DFT results

ZrSe2S (P21/m) was studied in r2SCAN+rVV10, where its cell volume per atom equals 22.7 Å³ per atom. Rb<sub>2</sub>CO<sub>3</sub> (dirubidium carbonate) (P6<sub>3</sub>/mcm) was studied in DFT-PBE, where its cell volume per atom equals 18.0 Å³ per atom. Experimentally, Rb2CO3 (P21/c) has a volume of 17.97 Å³/atom (diffraction). Within DFT-PBE, GdNiSi3 (Cmmm) is found to have a cell volume per atom of 16.6 Å³ per atom. Li<sub>2</sub>VI<sub>4</sub> (Cmmm) was studied in r2SCAN+rVV10, where its cell volume per atom equals 29.2 Å³ per atom. Within DFT-r2SCAN, BeAl<sub>2</sub>SiN<sub>4</sub> (Pc) is found to have a cell volume per atom of 9.3 Å³ per atom. Ba<sub>3</sub>SrCuO<sub>5</sub> (Pmmn) was studied in DFT-r2SCAN, where its cell volume per atom equals 18.0 Å³ per atom. Within DFT-PBE, BaCoAl8 (Fm-3m) is found to have a cell volume per atom of 20.4 Å³ per atom. Within r2SCAN+U, Mo₂FeCsO₈ (P-3m1) is found to have a cell volume per atom of 19.0 Å³ per atom. Tl<sub>2</sub>Cu<sub>3</sub>O<sub>4</sub> (C2/m) was studied in r2SCAN+rVV10, where its cell volume per atom equals 15.2 Å³ per atom. KNbO<sub>3</sub> (potassium metaniobate) (P6<sub>3</sub>/mmc) was studied in DFT-r2SCAN, where its cell volume per atom equals 14.3 Å³ per atom. When KNbO3 (P4mm) is measured, the volume is 12.98 Å³/atom (diffraction). Sr<sub>7</sub>Fe<sub>2</sub>O<sub>10</sub> (R-3m) was studied in DFT-r2SCAN, where its cell volume per atom equals 15.8 Å³ per atom. Ti<sub>5</sub>ZnSb<sub>3</sub> (P6<sub>3</sub>/mcm) was studied in DFT-r2SCAN, where its cell volume per atom equals 17.7 Å³ per atom. Within DFT-r2SCAN, Hf<sub>2</sub>CuGaSb<sub>2</sub> (P-4m2) is found to have a cell volume per atom of 20.8 Å³ per atom. Ba<sub>2</sub>SrWO<sub>6</sub> (I4/m) was studied in r2SCANh, where its cell volume per atom equals 15.7 Å³ per atom. CaTiO<sub>3</sub> (calcium titanium trioxide) (R3c) was studied in r2SCAN+U, where its cell volume per atom equals 11.3 Å³ per atom. When CaTiO3 (Pnma) is measured, the volume is 11.17 Å³/atom (298 K, diffraction). InCsI₃ (Pnma) was studied in r2SCAN+rVV10, where its cell volume per atom equals 44.0 Å³ per atom. HgSe (mercury(II) selenide) (I4<sub>1</sub>/acd) was studied in r2SCAN+rVV10, where its cell volume per atom equals 27.9 Å³ per atom. Experimentally, HgSe (F-43m) has a volume of 27.98 Å³/atom (diffraction). Within DFT-r2SCAN, MoIrBe (Pnma) is found to have a cell volume per atom of 12.6 Å³ per atom. Within r2SCAN+U, Na<sub>2</sub>GeVO<sub>5</sub> (P4/nmm) is found to have a cell volume per atom of 12.4 Å³ per atom. Within DFT-HSE06, Mg2ScTaO6 (R3) is found to have a cell volume per atom of 10.9 Å³ per atom. Within DFT-r2SCAN, EuYBrF<sub>4</sub> (Pmma) is found to have a cell volume per atom of 18.9 Å³ per atom. Within DFT-r2SCAN, CoZn2As (P42/mnm) is found to have a cell volume per atom of 15.5 Å³ per atom. Tl2FeO5 (C2/c) was studied in r2SCAN+U, where its cell volume per atom equals 12.5 Å³ per atom. Within rev-vdW-DF2, Au<sub>2</sub>SnBr<sub>8</sub> (C2/m) is found to have a cell volume per atom of 31.8 Å³ per atom. Within r2SCAN+U, Ba<sub>2</sub>CoUO<sub>6</sub> (Fm-3m) is found to have a cell volume per atom of 14.8 Å³ per atom. NiMn<sub>2</sub>TcO<sub>6</sub> (P2<sub>1</sub>/c) was studied in r2SCAN+U, where its cell volume per atom equals 10.3 Å³ per atom. K<sub>2</sub>TcOF<sub>4</sub> (P4/mmm) was studied in DFT-r2SCAN, where its cell volume per atom equals 17.0 Å³ per atom. Rh<sub>5</sub>B<sub>2</sub> (C2/c) was studied in DFT-r2SCAN, where its cell volume per atom equals 11.7 Å³ per atom. Within DFT-r2SCAN, Zr7Zn2Te2 (C2/m) is found to have a cell volume per atom of 21.4 Å³ per atom. CaCu5-type YCu5 (P6/mmm) was studied in DFT-PBE, where its cell volume per atom equals 15.0 Å³ per atom. In experiments on it, the volume is 14.81 Å³/atom (diffraction). Fe<sub>2</sub>O(PO<sub>4</sub>) (C2/c) was studied in PBE0, where its cell volume per atom equals 11.2 Å³ per atom. When it is measured, the volume is 11.10 Å³/atom (diffraction). Within DFT-r2SCAN, LaIr<sub>2</sub>Sb<sub>2</sub> (P4/nmm) is found to have a cell volume per atom of 21.9 Å³ per atom.